Computed values

La2MgSnO6 (space group P21/c) | DD-r2SCANH with spin-orbit coupling | theoretical energy gap: 6.98 eV
MgSeO4 (space group Cmcm), start: r²SCAN | GW (G₀W₀@r2SCAN) | theoretical energy gap: 7.05 eV
Al4 Ga2 O9 (space group No. 165) | DFT-HSE06 | theoretical energy gap: 6.67 eV
Ni4 Sc1 Si1 (space group No. 65) | DFT-r2SCAN | theoretical energy gap: 0.00 eV
C4 Hf1 Zr4 (space group No. 87) | DFT-r2SCAN | theoretical energy gap: 0.00 eV
La3 O6 Rh1 (space group No. 148) | DFT-HSE06 | theoretical energy gap: 3.46 eV
Mn3 O6 Te1 (space group No. 148) | r2SCANh | theoretical energy gap: 2.27 eV [measured: optical gap = 2.6 eV (from a plot for an indirect gap, at room temperature, by diffuse reflectance, on a powder)]
Bi1 O5 Rb1 Sr2 (space group No. 71) | DFT-r2SCAN | theoretical energy gap: 1.79 eV
Ca1 P2 Si1 (space group No. 92) | DFT-r2SCAN | theoretical energy gap: 1.28 eV
Cu1 I1 Te2 (space group No. 14) | r2SCAN+rVV10 | theoretical energy gap: 0.85 eV [measured: optical gap = 1.2 eV (single crystal, 298 K, spectral reflectance)]
Y7Zr8TiN16 (space group P-1) | DFT-r2SCAN | theoretical energy gap: 0.00 eV
O6 Sr2 W1 Zn1 (space group No. 14) | DFT-HSE06 | theoretical energy gap: 4.61 eV